First-principles data

Task: estimate the PBEsol result for tetragonal SnZn2SiN4 in I-4, No. 82.
Answer: length of lattice vector a 4.576 Å, cell parameter along the c axis 8.944 Å, mass per unit volume 5.914 g/cc and mean NN distance 1.867 Å

Q: What does HSE06 give for orthorhombic diindium trioxide in Pbcn, No. 60?
A: The length of lattice vector a is 7.968 Å, the cell parameter along the b axis is 5.501 Å, the cell parameter along the c axis is 5.597 Å, the mass per unit volume is 7.517 g/cc, the mean NN distance is 2.136 Å and the minimum first-shell distance around O is 2.130 Å.
In the lab, it shows a = 7.929, b = 5.482, c = 5.59 Å (powder, on the paper's own axes). In the lab, In2O3 (phase not stated) shows a density of 7.179 g/cm³ (cubic).

Task: estimate the r2SCAN result for rhombohedral TlCdN3O6 in R3, No. 146.
Answer: length of lattice vector a 7.614 Å, cell parameter along the c axis 9.151 Å, mass per unit volume 4.931 g/cc and mean NN distance 1.511 Å
In experiments on it, a = 7.622 Å (295 K, X-ray powder diffraction).

Q: What does r2SCAN give for trigonal Cd4Mg2Se5Te in P3m1, No. 156?
A: The length of lattice vector a is 4.352 Å, the cell parameter along the c axis is 21.27 Å, the mass per unit volume is 4.859 g/cc and the mean NN distance is 2.644 Å.

Q: What does r2SCAN give for monoclinic hafnium(IV) oxide?
A: The length of lattice vector a is 5.093 Å, the cell parameter along the b axis is 5.159 Å, the cell parameter along the c axis is 5.269 Å, the mass per unit volume is 10.24 g/cc, the mean NN distance is 2.066 Å and the angle β between the conventional lattice vectors a and c is 99.48 degrees.
In experiments on it, a = 5.116, b = 5.172, c = 5.295 Å (on the paper's own axes) and the density is 10.3 g/cm³ (monoclinic, powder).

Task: estimate the r2SCAN result for orthorhombic Pt2Mo in Immm, No. 71 (-0.8% biaxial strain parallel to (100)).
Answer: length of lattice vector a 2.778 Å, cell parameter along the b axis 3.924 Å, cell parameter along the c axis 8.239 Å, mass per unit volume 17.98 g/cc, mean NN distance 2.717 Å and minimum first-shell distance around Mo 2.756 Å
Experiment gives Pt2Mo (Immm) a = 2.748, b = 3.915, c = 8.238 Å (diffraction, on the paper's own axes).

Task: estimate the r2SCAN result for monoclinic hafnium molybdate in C2/c, No. 15.
Answer: length of lattice vector a 11.45 Å, cell parameter along the c axis 7.444 Å, mass per unit volume 5.827 g/cc, mean NN distance 1.826 Å, angle β between the conventional lattice vectors a and c 122.3 degrees and minimum first-shell distance around Hf 2.111 Å
In experiments on it, a = 11.414, b = 7.91, c = 7.439 Å (powder X-ray diffraction, on the paper's own axes).

Task: estimate the r2SCAN result for trigonal VNbZr2N4 in P3m1, No. 156.
Answer: length of lattice vector a 3.035 Å, cell parameter along the c axis 10.85 Å, mass per unit volume 7.331 g/cc and mean NN distance 2.189 Å

Q: What does r2SCAN give for orthorhombic ZnMg2S2Se in Cmc2_1, No. 36?
A: The length of lattice vector a is 11.99 Å, the cell parameter along the b axis is 6.970 Å, the cell parameter along the c axis is 6.533 Å, the mass per unit volume is 3.128 g/cc, the mean NN distance is 2.400 Å and the mean nearest-neighbour (NN) distance of selenium for a coordination number of 4 is 2.512 Å.

Q: What does r2SCAN give for chalcopyrite magnesium silicon nitride in I-42d, No. 122 (at p = 5 GPa)?
A: The length of lattice vector a is 4.560 Å, the cell parameter along the c axis is 7.909 Å, the mass per unit volume is 3.248 g/cc, the mean NN distance is 1.821 Å, the minimum first-shell distance around N is 1.739 Å and the longest N–neighbour distance in the first coordination sphere is 1.739 Å.
Experimentally, MgSiN2 (Pna21) at ambient pressure has a density of 3.12 g/cm³ (X-ray density, X-ray powder diffraction).

Task: estimate the r2SCAN result for Cu3Ni3Sn2 in Fmmm (+1.5% biaxial strain in the (100) plane).
Answer: length of lattice vector a 7.150 Å, cell parameter along the b axis 7.605 Å, cell parameter along the c axis 7.824 Å, mass per unit volume 9.431 g/cc, mean NN distance 2.610 Å and minimum first-shell distance around Cu 2.610 Å

Task: estimate the r2SCAN result for tetragonal In4AsPBi2 in I-4, No. 82 (+1.5% biaxial strain parallel to (001)).
Answer: length of lattice vector a 6.487 Å, cell parameter along the c axis 12.42 Å, mass per unit volume 6.246 g/cc, mean NN distance 2.688 Å, minimum first-shell distance around P 2.599 Å and longest P–neighbour distance in the first coordination sphere 2.599 Å

Task: estimate the r2SCAN result for GaBP2 in Pmc21.
Answer: length of lattice vector a 3.472 Å, cell parameter along the b axis 6.171 Å, cell parameter along the c axis 5.818 Å, mass per unit volume 3.795 g/cc and mean NN distance 2.078 Å

Q: What does PBEsol give for monoclinic lanthanum scandium oxide in P2_1/m, No. 11?
A: The length of lattice vector a is 6.110 Å, the cell parameter along the b axis is 3.986 Å, the cell parameter along the c axis is 6.661 Å, the mass per unit volume is 4.942 g/cc, the mean NN distance is 2.086 Å and the angle β between the conventional lattice vectors a and c is 106.1 degrees.
Experimentally, LaScO3 (perovskite, Pnma) has a density of 5.786 g/cm³ (from unit-cell volume).

Q: What does r2SCAN give for trigonal GeSiCSn in P3m1, No. 156 (at p = 5 GPa)?
A: The length of lattice vector a is 3.658 Å, the cell parameter along the c axis is 6.096 Å, the mass per unit volume is 5.441 g/cc, the mean NN distance is 2.076 Å, the minimum first-shell distance around Si is 1.887 Å and the longest Si–neighbour distance in the first coordination sphere is 1.887 Å.

Task: estimate the r2SCAN result for V4NiZn in P4/mmm.
Answer: length of lattice vector a 2.510 Å, cell parameter along the c axis 12.15 Å, mass per unit volume 7.109 g/cc and mean NN distance 2.510 Å